Simulation summary

Within r2SCAN, a neutral Te-on-Hg antisite in HgMgTe2 [R3m] (28-atom cell) is found to have a computed widest gap near the Fermi level of 1.002 eV and a computed gap between filled and empty levels of 1.002 eV. A neutral vacancy on the vanadium sublattice (v_V) in scheelite-type YVO4 (24 atoms per supercell) was studied in r2SCAN, where its computed widest gap near the Fermi level equals 1.477 eV and its computed gap between filled and empty levels equals 0.000 eV. Measurements on undoped YVO4 (zircon, I41/amd) find a band gap of 3.8 eV (single crystal, optical absorption and reflectance). A substitutional Nb impurity at the Bi site (Nb_Bi) in MgBi2O6 [P42/mnm] (1 in every 8 substituted) was studied in r2SCAN, where its computed widest gap near the Fermi level equals 0.462 eV and its computed gap between filled and empty levels equals 0.462 eV. As measured, undoped MgBi2O6 (trirutile, P42/mnm) has a band gap of 1.61 eV. Within optB88-vdW, MgIn2Se4 [I-4] is found to have a computed widest gap near the Fermi level of 1.336 eV and a computed gap between filled and empty levels of 1.336 eV. Within HSE06, BaLa2MnS5 [I4/mcm] (remark: not the ground state) is found to have a computed widest gap near the Fermi level of 1.711 eV, a computed gap between filled and empty levels of 1.711 eV and a largest spin moment on one atom of 4.182 μB. In experiments on it, the ordered moment is 4.21 μB (for Mn, 7 K, powder neutron diffraction). Ag2PbSnCl6 [R3] was studied in LDA, where its computed widest gap near the Fermi level equals 2.549 eV and its computed gap between filled and empty levels equals 2.549 eV. Within HSE06, Zn4S3Se [R3m] is found to have a computed widest gap near the Fermi level of 2.737 eV and a computed gap between filled and empty levels of 2.737 eV. Within DD-r²SCANH, a substitutional As impurity at the O site (As_O) (next to 4 Al) in calcium titanate-type MgAl2O4 (1 in every 40 substituted) (remark: doubtful) is found to have a computed widest gap near the Fermi level of 4.031 eV. Pb substituting for Cu in Cu2CdGeS2Se2 [C2] (1 in 8) was studied in HSE06, where its computed widest gap near the Fermi level equals 1.045 eV and its computed gap between filled and empty levels equals 0.000 eV. Within r2SCAN, a substitutional Na impurity at the Ba site (Na_Ba) (site 2 of 3) in Ba4Ta2O9 [P63/m] (1 in every 8 substituted) is found to have a computed widest gap near the Fermi level of 4.652 eV and a computed gap between filled and empty levels of 0.000 eV. A neutral vacancy on the S sublattice (V_S) (site 5 of 6) in Zn7S6Te [Cm] (42 atoms per supercell) was studied in PBEsol, where its computed widest gap near the Fermi level equals 1.315 eV and its computed gap between filled and empty levels equals 1.315 eV. Within HISS, a neutral Ba interstitial in NaBa4CuC2O10 [I-42m] (36-atom cell) is found to have a computed widest gap near the Fermi level of 2.725 eV and a computed gap between filled and empty levels of 2.725 eV. A neutral Ga-on-Sc antisite (Ga_Sc) (site 1 of 2) in ScGaO3 [R3] (40 atoms per supercell) was studied in r²SCAN+rVV10, where its computed widest gap near the Fermi level equals 4.488 eV and its computed gap between filled and empty levels equals 4.488 eV. Sr2GeO4 [P21/c] was studied in PBEsol, where its computed widest gap near the Fermi level equals 3.687 eV and its computed gap between filled and empty levels equals 3.687 eV. A neutral S-on-Au antisite (S_Au) in K2AuAsS4 [P21/m] (32 atoms per supercell) was studied in HSE06 (remark: doubtful), where its computed widest gap near the Fermi level equals 1.373 eV. A neutral Mo vacancy in WMo2S6 [Cm] (36-atom cell) was studied in rev-vdW-DF2, where its computed widest gap near the Fermi level equals 0.507 eV and its computed gap between filled and empty levels equals 0.000 eV. Within DD-r²SCANH, a neutral Ca-on-Sr antisite (Ca_Sr) in ordered Sr0.75Ca0.25O [Pm-3m] (32 atoms per supercell) is found to have a computed widest gap near the Fermi level of 6.239 eV and a computed gap between filled and empty levels of 6.239 eV. Within B3LYP, a neutral vacancy on the Sb sublattice (V_Sb) (3-fold site) in Ba3Sc2Sb4 [C2/m] (36 atoms per supercell) is found to have a computed widest gap near the Fermi level of 0.777 eV, a computed gap between filled and empty levels of 0.777 eV, a net spin moment of the cell of 1 μB and a largest spin moment on one atom of 0.162 μB. A substitutional P impurity at the Se site (P_Se) (6-fold site) in Ca2Al2Se5 [P-3m1] (1 in every 20 substituted) was studied in LDA (remark: doubtful: the moment doesn't fit the electron count, so bands are partly filled on this k-mesh), where its computed widest gap near the Fermi level equals 0.263 eV and its computed gap between filled and empty levels equals 0.000 eV. Within HISS, a substitutional Al impurity at the In site (Al_In) (next to 3 As and 1 P) in In2Ga3PAs4 [Cm] (1 in every 6 substituted) is found to have a computed widest gap near the Fermi level of 1.533 eV and a computed gap between filled and empty levels of 1.533 eV. Ir substituting for Al (next to 1 N) in Al6C3N2 [R-3m] (1 in 24) was studied in vdW-DF-cx (remark: doubtful: the moment doesn't fit the electron count, so bands are partly filled on this k-mesh), where its computed widest gap near the Fermi level equals 1.381 eV and its computed gap between filled and empty levels equals 0.000 eV. Within HSE06, a substitutional As impurity at the O site (As_O) (site 4 of 4) in La3InO6 [Cmc21] (1 in every 24 substituted) is found to have a computed widest gap near the Fermi level of 1.592 eV, a computed gap between filled and empty levels of 1.592 eV, a net spin moment of the cell of 1 μB and a largest spin moment on one atom of 0.465 μB. A substitutional S impurity at the O site (S_O) (site 2 of 3) in BiAlB2O6 [C2] (1 in every 24 substituted) was studied in DD-r²SCANH, where its computed widest gap near the Fermi level equals 6.567 eV and its computed gap between filled and empty levels equals 6.567 eV. AgCuHgSnTe4 [I-4] was studied in HSE06, where its computed widest gap near the Fermi level equals 0.245 eV and its computed gap between filled and empty levels equals 0.245 eV.